{"compound": "Ge3Si3P4As2", "system": "sheet, +4% biaxial strain in its plane", "method": "HSE06@PBE", "calculated band-gap energy [eV]": 2.1}
{"compound": "ordered GaP0.5As0.25Sb0.25", "space_group": "R3m, #160", "method": "hybrid DFT (HSE06)", "calculated band-gap energy [eV]": 0.2}
{"compound": "IrS2", "space_group": "Pnma, #62", "method": "HSE03", "calculated band-gap energy [eV]": 0.9, "measured": "optical gap 0.9 eV (300 K, direct)"}
{"compound": "hexagonal BN", "system": "(0001) biaxial strain, ε = -1.5%", "method": "non-SCC DFTB+LJ (tight binding)", "calculated band-gap energy [eV]": 3.4, "measured": "unstrained BN (hexagonal, P63/mmc): band gap 6.4 eV (approximate)"}
{"compound": "In5Al3P7As", "space_group": "Cm", "system": "-3% biaxial strain in the (001) plane", "method": "PBE0@PBE", "calculated band-gap energy [eV]": 2.6}
{"compound": "CsAlO2", "space_group": "Fd-3m", "method": "DFT (LDA)", "calculated band-gap energy [eV]": 4.5}
{"compound": "MoSeTe", "space_group": "P3m1, #156", "method": "PBE0@PBE", "calculated band-gap energy [eV]": 1.4}
{"compound": "TiMoTe4", "system": "sheet, on the lattice of WMoTe4", "method": "optB88-vdW", "calculated band-gap energy [eV]": 0.0}
{"compound": "MgZnHg6SeSTe6", "space_group": "R3m", "system": "+0.75% biaxial strain in the (0001) plane", "method": "revPBE+D3(BJ)", "remark": "doubtful: the gap is so narrow that the bands may be crossed or inverted", "calculated band-gap energy [eV]": 0.1}
{"compound": "BaSrTi2O6", "space_group": "P4mm", "system": "-1.5% biaxial strain in the (001) plane", "method": "DFT (PBEsol)", "calculated band-gap energy [eV]": 1.9, "measured": "Ba0.5Sr0.5TiO3 (alloy, Pm-3m): optical gap 3.2 eV (film, spin-coated at 8000 rpm on Si(100), annealed 850 C, reflectance Tauc plot)"}
{"compound": "C2Na2Pd", "space_group": "P-3m1, #164", "system": "(0001) biaxial strain, ε = -2%", "method": "HSE06@PBE", "calculated band-gap energy [eV]": 1.5, "measured": "unstrained C2Na2Pd (P-3m1): smallest direct gap 2.09 eV (powder, diffuse reflectance)"}
{"compound": "InGaO3", "space_group": "R-3", "method": "DFT (PBEsol)", "calculated band-gap energy [eV]": 1.4, "measured": "InGaO3 (β-Ga2O3 type, C2/m): band gap 3.3 eV (approximate)"}
{"compound": "ordered Ta0.75Nb0.25C", "space_group": "Pmmm, #47", "system": "[001] axis strained uniaxially by +1.5%", "method": "DFT (PBEsol)", "calculated band-gap energy [eV]": 0.0}
{"compound": "NaBrF", "space_group": "I4/mmm", "system": "at 4.5 GPa", "method": "PBE0", "calculated band-gap energy [eV]": 2.5}
{"compound": "AlNbO6Pb2", "space_group": "Pmm2, #25", "method": "DFT (r2SCAN)", "calculated band-gap energy [eV]": 1.7}
{"compound": "AlGa3NP3", "space_group": "R3m, #160", "method": "DFT (PBE)", "remark": "doubtful: so small a gap may close between the k-points", "calculated band-gap energy [eV]": 0.1}
{"compound": "TiNiSi", "space_group": "F-43m", "method": "DFT (PBE)", "calculated band-gap energy [eV]": 0.7}
{"compound": "Fe3NiPdPt", "space_group": "Amm2, #38", "system": "[100] axis strained uniaxially by +0.8%", "method": "DFT (PBE)", "calculated band-gap energy [eV]": 0.0}
{"compound": "BiO4Ta", "space_group": "Cmmm, #65", "system": "initialized in the P2/m phase", "method": "GW (G0W0 from PBE)", "calculated band-gap energy [eV]": 2.8, "measured": "BiO4Ta (P-1): band gap 2.77 eV (powder, UV-visible diffuse reflectance)"}
{"compound": "ordered Mg0.25Hg0.25Zn0.5O", "space_group": "P3m1, #156", "system": "sheared by +6.75% between the [0001] and [1-100] axes", "method": "PBEsol+D3(BJ)", "calculated band-gap energy [eV]": 0.2}
{"compound": "LuO4Ta", "space_group": "P-4m2, #115", "method": "revPBE", "calculated band-gap energy [eV]": 2.0}
{"compound": "alpha-quartz-type FeO4P", "system": "(11-20) biaxial strain, ε = -0.5%", "method": "PBE0", "remark": "not the ground state", "calculated band-gap energy [eV]": 4.8}
{"compound": "half-Heusler FeSbTi", "method": "DFT (LDA)", "calculated band-gap energy [eV]": 0.0}
{"compound": "Li2Te4Zn3", "space_group": "P-43m, #215", "method": "PBE0@PBE", "calculated band-gap energy [eV]": 3.0}
{"compound": "tetragonal WSi2", "space_group": "I4/mmm", "system": "+2% uniaxial strain along [001], other dimensions held", "method": "DFT (PBEsol)", "calculated band-gap energy [eV]": 0.0, "measured": "WSi2 (hexagonal, P6222): band gap 0.4 eV (film, thermal gap from intrinsic region above 800 K, metastable phase, sheet resistivity vs temperature)"}
{"compound": "L12 Fe3Ni", "method": "PW91", "calculated band-gap energy [eV]": 0.0}
{"compound": "GeSe3Sn2", "space_group": "P-3m1, #164", "system": "(0001) biaxial strain, ε = -2.25%", "method": "rev-vdW-DF2", "calculated band-gap energy [eV]": 0.0}
{"compound": "ordered Mg0.5Cd0.5", "space_group": "P3m1, #156", "system": "(0001) biaxial strain, ε = +4.5%", "method": "PBE+D3", "calculated band-gap energy [eV]": 0.0}
{"compound": "Ge2SeSnTe2", "space_group": "P3m1, #156", "method": "DFT (PBEsol)", "calculated band-gap energy [eV]": 0.3}
{"compound": "ZrTiO4", "space_group": "P2/c", "system": "-1% biaxial strain in the (010) plane", "method": "DFT (PBE)", "calculated band-gap energy [eV]": 2.7, "measured": "unstrained ZrTiO4 (alloy, Pbcn): band gap 3.65 eV (diffuse reflectance at room temperature)"}
{"compound": "C2N3Ti5", "space_group": "C2/m, #12", "system": "(001) biaxial strain, ε = +1%", "method": "DFT (r2SCAN)", "calculated band-gap energy [eV]": 0.0}
{"compound": "cubic perovskite AlO3Y", "method": "PBEsol+U", "calculated band-gap energy [eV]": 2.8}